In₄Ni₂LuY in Amm2, No. 38 was studied in MACE-MPA-0 (machine-learned potential), where its volume equals 21 Å³/atom. Within PET-OMat-S (machine-learned potential), In₃B₂P₅ in P4/mmm, No. 123 (remark: without LO-TO splitting) is found to have a top optical phonon of 428 cm-1. lanthanum hexaboride in Pm3̄m, No. 221 was studied in GGA-PBEsol, where its bulk modulus equals 181 GPa. Experimentally, it has a bulk modulus of 164 GPa (CaB6 type). AlH3 in R-3c (at 5 GPa) was studied in DFT-LDA, where its mean electron mass equals 0.33 m_e. Ni₅FeAs in P4/mmm, No. 123 was studied in PET-OMat-S (machine-learned potential) (remark: without LO-TO splitting), where its top optical phonon equals 293 cm-1. Cs2H2SSe in P-1 was studied in r2SCAN+D4, where its theoretical smallest direct gap equals 3.386 eV. Within GGA-PBEsol, Al₄Pt₂V in R3̄m, No. 166 (remark: not the ground state) is found to have a lattice constant a of 4.255 Å, a lattice constant c of 20.50 Å, a density of 8.512 g/cm³, a mean distance to the nearest neighbour of 2.546 Å, a shortest distance from Pt to its first shell of neighbours of 2.525 Å and a longest distance from Pt to its first shell of neighbours of 2.953 Å. NbTiO₄ in I4̄m2, No. 119 was studied in DFT-LDA (remark: doubtful: it includes the strain energy of another functional's geometry), where its energy of formation equals -3.1 eV/atom. Within MS-B86bl, InTe₂ in Cmcm, No. 63 (remark: doubtful) is found to have a density of states within about 0.2 eV of the Fermi level of 0.423 states/eV per atom. MnCoSi in Cm was studied in GGA-PBEsol (remark: not the ground state; doubtful), where its volume equals 11 Å³/atom. In experiments on MnCoSi (Pnma), the volume is 12.27 Å³/atom (diffraction). AlFe₂B₂ MAB phase (ε_[100] = +3.6%, uniaxial) was studied in CHGNet 0.3.0 (machine-learned potential), where its volume equals 9 Å³/atom. Experiment gives unstrained AlFe2B2 (Cmmm) a volume of 9.28 Å³/atom (diffraction). Within GGA-PBEsol, Al₆Fe₆Cu₃Mn in C2, No. 5 (-1% equibiaxial strain in (010)) is found to have a volume of 11 Å³/atom. uranium digermanide in Cmmm, No. 65 (under biaxial strain of +4.5% in the (100) plane, other dimensions fixed) was studied in HSE06 hybrid DFT, where its density of states within about 0.2 eV of the Fermi level equals 0.439 states/eV per atom, its spin polarisation near the Fermi level equals 6.80 % and its largest spin moment on one atom equals 1.851 μB. As measured, unstrained UGe2 (orthorhombic, Cmmm) has an ordered moment of 1.5 μB (single crystal, for U). CaAuGa6 in P4/mmm (at 10 GPa) was studied in r2SCAN meta-GGA, where its density of states within about 0.2 eV of the Fermi level equals 0.203 states/eV per atom. Within HSE06 hybrid DFT, Ti2Sn in P63/mmc (+3% uniaxial strain along [11-20]) is found to have an energy relative to the unstrained cell of 9.573 meV/atom and a uniaxial stress, positive in tension of 5.697 GPa. Within PET-OMAD-S (machine-learned potential), Ti5Ta in P-62m (-2.4% uniaxial strain along [0001]) is found to have a volume of 17 Å³/atom. ZnCu₂CdO₄ in Pmmm, No. 47 was studied in LDA+U, where its density of states within about 0.2 eV of the Fermi level equals 0.351 states/eV per atom. Within r2SCAN meta-GGA, NiIrPt₂Si₄ in Pm, No. 6 is found to have a density of 11.09 g/cm³, a mean distance to the nearest neighbour of 2.368 Å, a lattice constant a of 5.411 Å, a lattice constant b of 3.510 Å, a lattice constant c of 5.941 Å and a β of the conventional cell of 90.46 °. Within DFT-LDA, MnCuCs₂I₅Cl in Fmm2, No. 42 (parallel spins) (remark: doubtful: the gap is so narrow that the bands may be crossed or inverted) is found to have a theoretical band gap of 0.1 eV. Co₉TaHf₂ in R3̄m, No. 166 was studied in rMS-RPBEl, where its density of states within about 0.4 eV of the Fermi level equals 1.321 states/eV per atom. Within r2SCAN+D3(BJ), C₇H₈Se in P2₁, No. 4 (at a pressure of 1 GPa) is found to have a volume of 10 Å³/atom. Within GGA-PBEsol, PtSr₂O₂F₂ in I4/mmm, No. 139 is found to have a volume of 15 Å³/atom. Within GGA-PBEsol, Zn₂SnPbTe₄ in C2/m, No. 12 is found to have a density of states within about 0.2 eV of the Fermi level of 0.284 states/eV per atom. Within r2SCAN+rVV10, Ti2PtTe6 in C2/m (at 6 GPa) is found to have a density of states within about 0.2 eV of the Fermi level of 0.518 states/eV per atom. CdBe₃S₄ in P4̄3m, No. 215 (using the Be₃ZnS₄ cell parameters) was studied in PET-OMat-S (machine-learned potential), where its longitudinal speed of sound in a polycrystal equals 6.662 km/s, its transverse speed of sound in a polycrystal equals 3.171 km/s and its elastic Debye temperature equals 422.9 K. Within r2SCAN meta-GGA, Ga2Al3PAs4 in Imm2 is found to have a mean electron mass of 0.18 m_e. Cu₂LiNa₂FrP₂ in C2/m, No. 12 (at a pressure of 2 GPa) was studied in GGA-PBEsol, where its theoretical band gap equals 0.3 eV. Within GW (G₀W₀@r2SCAN), TiGeSi₂O₈ in Pm, No. 6 is found to have a theoretical band gap of 3.6 eV. Within TASK, O in P42/mnm (at 4 GPa) is found to have a net moment of 1.0 μB/atom. Within SCAN+rVV10, Sn₄InPd in P4/mmm, No. 123 is found to have a density of states within about 0.2 eV of the Fermi level of 0.390 states/eV per atom. In₂YRbBr₆ in R3, No. 146 (-0.8% equibiaxial strain in (101̄0)) was studied in GGA-PBEsol, where its volume equals 38 Å³/atom. B₂PN in Cmm2, No. 35 (Pmm2 atomic arrangement with 67% mixed pairs) was studied in GFN1-xTB (tight binding), where its volume equals 13 Å³/atom.